compound; symmetry; case; experimental value; method; calculated VBM–CBM gap [eV]
GaBP2; P3m1; +3.6% biaxial strain in the (0001) plane, other dimensions held; -; HSE06@PBE; 1.3
NbFeSb; F-43m; -; band gap 0.51 eV (at an unstated temperature, from high-temperature transport measurements); GW (G₀W₀@PBE); 0.3